DFT results

* Hf$_2$VNbO$_8$ in Pmm2: GGA-PBEsol density 8.448 g/cm³, mean distance to the nearest neighbour 2.008 Å, lattice constant a 3.483 Å, lattice constant b 3.503 Å, lattice constant c 10.13 Å, mean distance from the V site to its 4 nearest neighbours 2.011 Å
* ordered Cd$_{0.25}$Mg$_{0.75}$O in P4mm: PBE+D3(BJ) density 4.216 g/cm³, mean distance to the nearest neighbour 2.035 Å, lattice constant a 3.924 Å, lattice constant c 6.378 Å, mean distance from the Mg site to its 4 nearest neighbours 2.024 Å
* GeGa$_2$Se$_2$Te$_2$ in I$\bar{4}$m2: r²SCAN density 5.996 g/cm³, mean distance to the nearest neighbour 2.694 Å, lattice constant a 5.551 Å, lattice constant c 11.24 Å, mean distance from the Ga site to its 6 nearest neighbours 2.746 Å
* ordered Cd$_{0.5}$Zn$_{0.5}$Se in R3m: GGA-PBEsol density 5.523 g/cm³, mean distance to the nearest neighbour 2.491 Å, lattice constant a 4.135 Å, lattice constant c 20.45 Å, mean distance from the Cd site to its 4 nearest neighbours 2.605 Å
* Ca$_2$TiSiO$_6$ in Fm$\bar{3}$m, (001) biaxial strain, ε = +4.5%: r²SCAN density 3.870 g/cm³, mean distance to the nearest neighbour 1.977 Å, shortest distance from O to its first shell of neighbours 1.721 Å, longest distance from O to its first shell of neighbours 2.015 Å, strain normal to the (001) plane -2.724 %
* PbSn4S5 in I4/mmm: GGA-PBEsol density 5.835 g/cm³, mean distance to the nearest neighbour 2.839 Å, lattice constant a 4.077 Å, lattice constant c 28.84 Å, mean distance from the S site to its 6 nearest neighbours 2.884 Å [expt.: PbSn4S5 (montesite): density 5.66 g/cm³ (natural, massive; species status uncertain)]
* Sc$_4$YAl$_2$N$_7$ in R3m: GGA-PBE density 4.495 g/cm³, mean distance to the nearest neighbour 2.211 Å, lattice constant a 3.161 Å, lattice constant c 53.88 Å, mean distance from the Y site to its 6 nearest neighbours 2.350 Å
* In$_2$GaSb$_2$P in Cm: GGA-PBE density 5.178 g/cm³, mean distance to the nearest neighbour 2.567 Å, lattice constant a 14.63 Å, lattice constant b 4.429 Å, lattice constant c 6.271 Å, β of the conventional cell 115.0 °
* LuAl3O6 in R3: GGA-PBEsol density 6.162 g/cm³, mean distance to the nearest neighbour 1.898 Å, lattice constant a 4.986 Å, lattice constant c 13.21 Å, mean distance from the Lu site to its 6 nearest neighbours 2.205 Å
* rock-salt neodymium monosulfide: GGA-PBE density 6.056 g/cm³, mean distance to the nearest neighbour 2.891 Å, lattice constant a 5.782 Å, mean distance from the S site to its 6 nearest neighbours 2.891 Å [expt.: density 6.36 g/cm³ (cubic, theoretical density), a = 5.694 Å (powder X-ray diffraction)]
* Na$_2$La$_2$Sb$_2$O in Imm2: GGA-PBE density 5.039 g/cm³, mean distance to the nearest neighbour 2.722 Å, lattice constant a 4.698 Å, lattice constant b 4.773 Å, lattice constant c 17.15 Å, mean distance from the Na site to its first shell of neighbours 3.392 Å
* Bi$_3$SbTe$_6$ in R$\bar{3}$m: PBE+D3(BJ) density 7.600 g/cm³, mean distance to the nearest neighbour 3.071 Å, lattice constant a 8.716 Å, lattice constant c 30.17 Å
* NbTiV$_2$O$_8$ in Imm2: DFT-LDA density 5.084 g/cm³, mean distance to the nearest neighbour 1.902 Å, lattice constant a 6.448 Å, lattice constant b 6.492 Å, lattice constant c 5.784 Å, mean distance from the Nb site to its 6 nearest neighbours 1.975 Å
* GaAlPSb in P2221: r²SCAN density 4.228 g/cm³, mean distance to the nearest neighbour 2.470 Å
* AuS$_2$ in Fmmm: r²SCAN+rVV10 density 6.535 g/cm³, mean distance to the nearest neighbour 2.332 Å, lattice constant a 3.549 Å, lattice constant c 10.91 Å, mean distance from the S site to its 2 nearest neighbours 2.332 Å
* HfNbTi$_2$O$_8$ in P$\bar{4}$m2: GGA-PBE density 6.454 g/cm³, mean distance to the nearest neighbour 1.972 Å, lattice constant a 3.493 Å, lattice constant c 10.44 Å, mean distance from the Nb site to its 4 nearest neighbours 1.959 Å
* In$_2$GaAlO$_4$ in P$\bar{3}$1m: GGA-PBEsol density 6.628 g/cm³, mean distance to the nearest neighbour 2.024 Å, lattice constant a 5.108 Å, lattice constant c 12.98 Å
* CoIrSi$_4$ in R$\bar{3}$m: GGA-PBE density 7.084 g/cm³, mean distance to the nearest neighbour 2.354 Å, lattice constant a 3.878 Å, lattice constant c 39.26 Å, mean distance from the Ir site to its 8 nearest neighbours 2.468 Å
* lead nickel tungstate in Fm$\bar{3}$m, uniaxially strained by -1% along [001]: r²SCAN density 9.997 g/cm³, mean distance to the nearest neighbour 2.109 Å, shortest distance from Pb to its first shell of neighbours 2.801 Å, longest distance from Pb to its first shell of neighbours 2.820 Å, mean transverse strain 0.343 %
* P$_4$O$_3$S$_3$ in C2: PBE+D3(BJ) density 2.416 g/cm³, mean distance to the nearest neighbour 1.810 Å, lattice constant a 9.353 Å, lattice constant b 4.519 Å, lattice constant c 9.756 Å, β of the conventional cell 116.7 °
* FeAsO$_3$ in R3m: GGA-PBEsol (remark: not the ground state) density 4.535 g/cm³, mean distance to the nearest neighbour 1.845 Å, lattice constant a 5.549 Å, lattice constant c 7.364 Å, mean distance from the Fe site to its 6 nearest neighbours 2.067 Å
* NbWTe₄ in P6̄m2: rev-vdW-DF2 density 8.347 g/cm³, mean distance to the nearest neighbour 2.771 Å, lattice constant a 3.620 Å, lattice constant c 13.80 Å, mean distance from the Nb site to its 6 nearest neighbours 2.794 Å
* ordered NiS$_{0.5}$Te$_{0.5}$ in Cm: GGA-PBEsol density 6.696 g/cm³, mean distance to the nearest neighbour 2.210 Å, lattice constant a 6.775 Å, lattice constant b 3.580 Å, lattice constant c 5.822 Å, β of the conventional cell 103.3 °
* TaWS$_8$ in P422: GGA-PBE density 5.490 g/cm³, mean distance to the nearest neighbour 2.305 Å, lattice constant a 5.552 Å, lattice constant c 6.096 Å, mean distance from the S site to its 5 nearest neighbours 2.613 Å